Simulation summary

Calculations on the potassium cadmium arsenide KCdAs (space group Pbca, #61) with r²SCAN yield a G of 13 GPa and a tensile modulus of 32 GPa.

Calculations on the calcium magnesium tin oxide CaMgSn$_3$O$_8$ (space group P6$_3$mc, #186) (temperature: 300) with HSE yield a κ$_L$,c (300 K, BTE, HSE06) of 6.29 W/(m·K) and an increase in lattice thermal conductivity on isotopic purification at 300 K (HSE06) of 2.0 %.

With r²SCAN, we obtain for the Ti-Nb-Al compound Ti$_2$Nb$_3$Al (space group P-3m1, #164) (remark: the magnetic order is undecided) a largest local moment of 0.18 μB, a μ_0M_s of 0.00 T, an absolute DOS spin polarization at E$_F$ of 0.00 % and an energy gain of the FM state over the most stable alternative spin configuration of 0.0 meV per magnetic atom.

Experimentally, MoO3 (Pnma) has an optical gap of 3.1 eV (commercial sample, approximate, optical absorption edge). Calculations on β′-MoO$_3$ with HSE yield a calculated band gap of 2.83 eV.

With Boltzmann equation in r2SCAN+U, we obtain for TaV2O6(PO4) (space group P4/n) (temperature: 300) an average lattice thermal conductivity at 300 K from the Boltzmann transport equation with r2SCAN+U of 4.64 W/(m·K), a lattice thermal conductivity along the least conductive direction at 300 K (r2SCAN+U) of 1.71 W/(m·K), a κ$_{lat}$ anisotropy (most conductive over least conductive direction) at T = 300 K calculated with r2SCAN+U of 3.6, a mean fractional phonon linewidth ⟨Γ/ω⟩ at T = 300 K from r²SCAN+U of 2.6 % and an off-diagonal share of the phonon thermal conductivity at 300 K in an r2SCAN+U BTE calculation of 11.01 %.

Calculations on the calcium technetium ruthenium germanide CaTcRuGe$_2$ (space group I-4m2, #119) with r²SCAN yield a bulk modulus K of 112 GPa.

With r2SCAN+rVV10, we obtain for GeTe$_4$ (space group I-42d, #122) a total magnetic moment per atom of 0.00 μ_B/atom.

With r²SCAN, we obtain for the strontium tin oxide Sr$_2$SnO$_4$ (space group Pbam, #55) a total magnetic moment per atom of 0.00 μ_B/atom.

With Boltzmann equation in r2SCAN, we obtain for La$_2$Be$_2$SiO$_7$ (space group P2$_1$, #4) a coherence fraction κ$_C$/(κ$_P$ + κ$_C$) at 300 K from r2SCAN BTE calculations of 11.96 %, a max/min LTC anisotropy at 300 K (DFT-r2SCAN + BTE) of 1.22, a lattice thermal conductivity along the least conductive direction at 300 K (r2SCAN) of 3.50 W/(m·K), a mean fractional phonon linewidth at T = 300 K from r²SCAN Boltzmann transport calculations of 2.13 % and an orientation-averaged phonon thermal conductivity at 300 K from r²SCAN Boltzmann transport calculations of 3.89 W/(m·K).

With r2SCAN, harmonic, we obtain for orthorhombic Cu$_3$Ge a min ω$_{opt}$(Γ) (r2SCAN, < 0 if imaginary) of 103 cm⁻¹, a highest zone-centre mode frequency from r²SCAN, neglecting LO–TO splitting of 242 cm⁻¹, a lowest r2SCAN phonon frequency at zone-boundary points q = G/2 (negative if imaginary) of 64 cm⁻¹, a largest-magnitude imaginary frequency in the r2SCAN phonon spectrum (shown as negative, 0 if none) of 0 cm⁻¹, a highest lattice vibrational frequency from the r2SCAN meta-GGA of 242 cm⁻¹ and an avg. phonon freq. (DFT, r2SCAN) of 146 cm⁻¹.

With Boltzmann equation in the hybrid HSE06, we obtain for BeSiN$_2$ (space group Pmc2$_1$, #26) (temperature: 300) an average lattice thermal conductivity at 300 K (HSE06) of 208.0 W/(m·K), a lowest directional lattice thermal conductivity at 300 K from the Boltzmann transport equation with HSE06 of 152.51 W/(m·K), a κ$_L$,max/κ$_L$,min at 300 K (HSE06, BTE) of 1.92, an average phonon linewidth-to-frequency ratio at 300 K from the Boltzmann transport equation with HSE06 of 0.14 % and a wave-like tunneling fraction of κ$_L$ at 300 K from the Boltzmann transport equation with HSE06 of 0.05 %.

Calculations on the (101) facet of rhodium telluride Rh$_2$Te (space group I4/mmm, #139) with r²SCAN yield a work function φ of 4.53 eV.

Calculations on NaMn2Te3 (space group P-3m1) (double counting: fixed, bands: r2scan, kelvin: 600, wavelength: 5000) with r2SCAN+DMFT at 600 K with no U on the anions and a fixed double counting yield a band gap in the paramagnetic state (DMFT optics) of 0.0 eV, a reflectivity at 5000 nm (DMFT) of 72 %, an absorption coefficient at a wavelength of 5000 nm from dynamical mean-field theory of 16.0 per μm, a conductivity spectral weight from 0 to 0.5 eV in DMFT, normalised to its band-theory value of 84 %, a share of incident solar energy absorbed by a flat surface in DMFT of 60 % and a daylight transmittance of a 10 nm film of the metal from dynamical mean-field theory of 43 %.

With r²SCAN, we obtain for the (105) surface of Ag2MgGeS4 (space group I-42m) a surface energy of 0.50 J/m2.

With isotropic Eliashberg theory in r2SCAN, we obtain for Al3B4 (space group R-3m) (spin-orbit: if heavy) a superconducting critical temperature T$_c$ (isotropic Migdal–Eliashberg, r2SCAN, with any spin–orbit coupling correction) of 2.5 K.

With r2SCAN+rVV10, we obtain for the CsRu(CN)$_3$ (11-20) surface (space group R3m, #160) a surface energy of 0.74 J/m2.

Calculations on Sr$_3$Pb$_2$Ti$_6$SnO$_{18}$ (space group Amm2, #38) with r2SCAN, at 0 K, by one route yield a P$_{sp}$ of 110.1 μC/cm².

Calculations on GeSiTe$_3$ (space group P-3, #147) (temperature: 600, bands: hse06, carriers: electrons, doping: 19) with AMSET without the carriers' screening of phonons (r2SCAN's bands fitted to HSE06's, with spin-orbit coupling) yield a Seebeck coefficient calculated with AMSET at 600 K and an electron concentration of 10¹⁹ cm⁻³ of -334 μV/K, a maximum n-type power factor at 600 K (AMSET) of 28.3 μW/(cm K²), a peak n-type thermoelectric power factor S²σ at 600 K along the most favorable axis, from AMSET of 31.0 μW/(cm K²), a best-to-worst-axis S²σ ratio at 600 K from AMSET, at the electron concentration that maximizes the best-axis S²σ of 1.4 and a zT_max (n-type, 600 K, assumed κ$_{lat}$) of 0.99.

With r²SCAN, we obtain for LaCoBN (space group P4/nmm) an average volume per atom of 12.8 Å3/atom.

Calculations on NbPO$_5$ (space group Cc, #9) (temperature: 300) with Boltzmann equation in PET-MAD, on a structure that the potential relaxed and DFT didn't yield a mean phonon thermal conductivity κ$_{ph}$ at 300 K from the Peierls-Boltzmann equation with a learned interatomic potential of 3.36 W/(m·K), a MLIP-BTE lattice thermal conductivity κ$_L$ in the best-conducting direction at 300 K of 4.63 W/(m·K), a LTC in the most thermally resistive direction at 300 K from the phonon Boltzmann equation with MLIP force constants of 1.62 W/(m·K), a max-to-min anisotropy ratio of the phonon thermal conductivity at 300 K from BTE calculations with a machine-learned force field of 2.85, a direction-averaged LTC in the isotopically pure limit at 300 K (MLP-based phonon BTE) of 3.36 W/(m·K) and a mean relative phonon linewidth at 300 K (BTE, machine-learning potential) of 2.90 %.

Calculations on the (103) surface of Be2GeO4 (space group I-4) with r²SCAN (remark: may be polar) yield a surface energy of 1.78 J/m2.

Calculations on the manganese iron silicide MnFeSi$_3$ (space group P-4c2, #116) with r²SCAN yield an average volume per atom of 12.2 Å3/atom.

Calculations on Bi$_2$CdSe$_2$S$_2$ (space group R-3m, #166) with r2SCAN+D4 yield a G of 19 GPa and a tensile modulus of 50 GPa.

With GGA-PBEsol, we obtain for the ruthenium niobium germanide Ru$_2$NbGe (space group Fm-3m, #225) a calculated band gap of 0.00 eV.

Experimentally, Ag3Sn (Pmmn) has a volume of 18.49 Å³/atom (diffraction). With r²SCAN, we obtain for Ag3Sn (space group Fm-3m) an average volume per atom of 19.0 Å3/atom.

Calculations on the hafnium platinum silicide HfPtSi (space group F-43m, #216) (temperature: 300) with Boltzmann equation in r2SCAN yield a lattice thermal conductivity (κ$_{xx}$ + κ$_{yy}$ + κ$_{zz}$)/3 at 300 K in r2SCAN of 22.9 W/(m·K), a worst-direction phonon thermal conductivity k$_{ph}$ at 300 K (Boltzmann transport, r2SCAN) of 22.87 W/(m·K), a max/min LTC anisotropy at 300 K (DFT-r2SCAN + BTE) of 1.00, a mean fractional phonon linewidth at T = 300 K from r²SCAN Boltzmann transport calculations of 0.28 % and a coherence fraction κ$_C$/(κ$_P$ + κ$_C$) at 300 K from r2SCAN BTE calculations of 0.30 %.

Calculations on the silver bismuth sulfide AgBiS$_2$ (space group C2/c, #15) with r²SCAN yield a G of 13 GPa and a tensile modulus of 34 GPa.

Calculations on MgAs$_2$O$_6$ (space group P-31m, #162) (temperature: 300, grain: 20) with Boltzmann equation in r2SCAN yield an orientation-averaged phonon thermal conductivity at 300 K from r²SCAN Boltzmann transport calculations of 19.66 W/(m·K), a worst-direction phonon thermal conductivity k$_{ph}$ at 300 K (Boltzmann transport, r2SCAN) of 9.31 W/(m·K), a max/min LTC anisotropy at 300 K (DFT-r2SCAN + BTE) of 2.67, a mean fractional phonon linewidth at T = 300 K from r²SCAN Boltzmann transport calculations of 0.89 %, a coherence fraction κ$_C$/(κ$_P$ + κ$_C$) at 300 K from r2SCAN BTE calculations of 1.45 % and a r2SCAN orientationally averaged lattice thermal conductivity κ$_{lat}$ for 20 nm grains at 300 K of 7 W/(m·K).

With r2SCAN+rVV10, we obtain for Mg$_6$As$_3$P (space group P-3m1, #164) a calculated band gap of 1.44 eV.

Calculations on CsCu3S3 (space group Pm-3n) with r²SCAN yield a total magnetic moment per atom of 0.00 μ_B/atom.

Calculations on the Bi$_3$O$_3$S (11-23) surface (space group R-3, #148) with r²SCAN (remark: perhaps lowered by a distortion) yield a surface energy of 0.26 J/m2.

Calculations on Y$_4$Si$_3$H$_4$Br$_4$F$_{10}$ (space group P-1, #2) with r²SCAN yield a calculated Kane energy at the minimum direct band gap of 4.30 eV.